Simulation summary

According to HSE12s, hexagonal Al₃IrTa₂ in #194 (at 16 GPa) has a calculated band gap of 0.00 eV. At the AM05 level, rhombohedral FeV₃Nb₂ in #166 shows a calculated band gap of 0.00 eV. According to mBEEF, trigonal Ag₂YbP₂ in #164 (remark: 4f levels left out) has a calculated band gap of 0.00 eV. At the MS2 level, hexagonal NiAgS₂ in #194 shows a calculated band gap of 0.00 eV. At the optPBE-vdW level, rhombohedral Al₅Ga₂P₄As₃ in #160 (+1% biaxial strain in the (10-10) plane) shows a calculated band gap of 1.22 eV. At the HSE06 level, hexagonal TiC in #194 shows a calculated band gap of 0.00 eV. At the PBEsol level, tetragonal Ag₄Ni₅ in #139 (on the lattice of Pd5Ag4) shows a calculated band gap of 0.00 eV. At the DD-r2SCANH level, orthorhombic AgH₂OCl in #51 (-1% biaxial strain in the (001) plane) shows a calculated band gap of 4.32 eV. At the HSE06 level, monoclinic Al₂SrO₄ in #11 shows a calculated band gap of 6.41 eV. Measurements on Al2SrO4 (P21) find a band gap of 6.5 eV. According to r2SCAN+D3(BJ), rhombohedral In₂ZnSe₄ in #160 has a calculated band gap of 0.33 eV. In the lab, In2ZnSe4 (phase not stated) shows a band gap of 1.82 eV (single crystal, photoelectric measurements). At the PBEsol+SOC level, URhAl in P-62m (+0.75% uniaxial strain along [0001]) shows a calculated band gap of 0.00 eV. Measurements on unstrained URhAl (P-62m) find a band gap of 0 eV (a metal, no gap). At the HSEsol level, cubic ordered PuSe₀.₂₅S₀.₇₅ in #221 (+1.6% biaxial strain in the (001) plane) shows a calculated band gap of 0.00 eV. According to r2SCAN, tetragonal NiBa₂P₂ in #139 (at 3 GPa) has a calculated band gap of 0.00 eV. According to r2SCAN, monoclinic Al₄Cu₂Ta₃ in #12 has a calculated band gap of 0.00 eV. According to DD-r2SCANH, orthorhombic ordered MgS₀.₂₅Se₀.₇₅ in #38 has a calculated band gap of 4.53 eV. According to PBEsol, tetragonal PbBaO₂ in #123 (on the lattice of BaCaO2) has a calculated band gap of 0.36 eV.